Simulation summary

According to optB88-vdW, PtS$_{2}$ (platinum disulfide) (space group P$\bar{3}$m1) (+2% uniaxial strain along [1-100]) has an atomic volume of 18.9 Å³ per atom. As measured, unstrained PtS2 (P-3m1) has a volume of 18.26 Å³/atom (diffraction). According to PET-OMAD-S (machine-learned potential), LiNaSc$_{2}$Se$_{4}$ (space group P4/mmm) has an atomic volume of 20.4 Å³ per atom. At the MACE-MPA-0 (machine-learned potential) level, Ge2ZrTiO6 (space group I4mm) shows an atomic volume of 14.2 Å³ per atom. According to DFT (PBEsol), Al2TeS (space group Fmmm) has an atomic volume of 23.6 Å³ per atom.